DFT results

marcasite-type osmium diantimonide | r2SCAN+rVV10 | energy of formation -0.06 eV/atom; vs experiment: formation enthalpy = -22.2 kJ/mol, or -0.0767 eV/atom (powder, high-temperature direct synthesis calorimetry)